Simulation summary

HSE06 hybrid DFT predicts that Ag2GeS2Te (space group Cmc21, No. 36) (+1.5% shear strain between [010] and [001]) has a frequency of the lowest Γ-point optical mode (negative values denote imaginary frequencies) of 29.58 1/cm. PBEsol+DMFT predicts that LaMo2C2 (space group I4/mmm, No. 139) has a largest paramagnetic-state d-shell local moment at long times of 0.089 μ_B, a largest instantaneous d-electron local moment of 1.706 μ_B and a quasiparticle mass renormalisation of 1.068. GGA-PBEsol gives vanadium monoboride (space group Cmcm, No. 63) (on the lattice of TiB) a density of states within about 0.2 eV of the Fermi energy of 0.390 states/eV per atom and an avg. Fermi velocity vF of 3.350 10⁵ m/s. GGA-PBEsol predicts that MnPd (space group P4/mmm, No. 123) has an average volume per atom of 14.2 A^3/atom. In the lab, MnPd (P4/mmm) shows a volume of 14.84 Å³/atom (diffraction). DFT-LDA gives LaTeCl (space group Pmmn, No. 59) a calculated band gap of 1.80 eV. SevenNet-l3i5 (machine-learned potential) gives MgLa2HfO6 (space group R-3, No. 148) (remark: without LO-TO splitting) a maximum zone-center phonon frequency (no LO-TO splitting) of 684 1/cm. r2SCAN meta-GGA gives MgPd5 (space group Cmmm, No. 65) (+1.2% biaxial strain in the (001) plane) an average volume per atom of 15.2 A^3/atom. HISS predicts that SrPt4Ag (space group F-43m, No. 216) has a calculated band gap of 0.00 eV.